First-principles data

Calculations on V2GaSi (P63/mmc) with GGA-PBEsol yield an average volume per atom of 14.8 A^3/atom.
Calculations on Nb3 Ta1 Ti1 (Fmm2) with r²SCAN yield a density of states within about 0.2 eV of the Fermi energy of 1.501 states/eV per atom.
With r2SCAN+rVV10, we obtain for Ir3 O8 Ru1 (Immm) an average volume per atom of 10.5 A^3/atom.
With r²SCAN, we obtain for C8H4Cr2Te8P2 (Cmce) (remark: doubtful: it includes the strain energy of another functional's geometry) a ΔH_f of 0.48 eV per atom.
With DD-r2SCANH, we obtain for Cu2 S2 Se2 Ti1 Zn1 (C2) a calculated band gap E_g of 1.28 eV.
Measurements on La4 O12 Ti3 (R-3) at ambient pressure find a volume of 12.33 Å³/atom (diffraction). With HSE, we obtain for La4 O12 Ti3 (R-3) (P = 3 GPa) an average volume per atom of 12.0 A^3/atom.
Calculations on Cd2 Hg1 Mg1 S4 (P3m1) with LDA yield a calculated band gap E_g of 0.77 eV.
Calculations on Ca3 Hf4 Sb8 Sr1 (R-3m) (P = 4 GPa) with SG4 yield a calculated band gap E_g of 0.00 eV.
Calculations on MnRu4CuGa2 (P4/mmm) with PET-OMat-S (machine-learned potential) (remark: without LO-TO splitting) yield a highest phonon wavenumber at q = 0 (without LO–TO splitting) of 262 cm^-1.
Calculations on Cr2 Nb1 W1 (Fm-3m) with MACE-MPA-0 (machine-learned potential) yield a frequency of the lowest Γ-point optical mode (negative values denote imaginary frequencies) of 183.7 cm^-1.
Experiment gives Li (Im-3m) a volume of 21.61 Å³/atom (293 K, diffraction). With r²SCAN, we obtain for Li (I4/mmm) an average volume per atom of 21.0 A^3/atom.
With GGA-PBEsol, we obtain for Cr1 O6 Sb2 (P4_2/mnm) an average volume per atom of 11.6 A^3/atom.
Calculations on FeN3O3Br (P63mc) (at 2 GPa) with r2SCAN+rVV10 yield a calculated minimum direct energy gap of 1.453 eV.
With rVV10, we obtain for C2Cl4N3P (Cmcm) (at 1 GPa) (remark: doubtful) an effective mass of electrons of 3.04 mₑ.
With r²SCAN, we obtain for Cu2 Ge3 (P6_3/mmc) a ΔH_f of 0.18 eV per atom.
Calculations on Ag1 Cr4 Se8 Zn1 (F-43m) with PET-OMat-S (machine-learned potential) yield a Voigt–Reuss–Hill shear modulus of 25.28 GPa, a Hill-averaged Young's modulus of 67.55 GPa, a c11 of 97.57 GPa, a c12 of 54.33 GPa, a c44 of 28.06 GPa and a VRH Poisson's ratio of 0.336.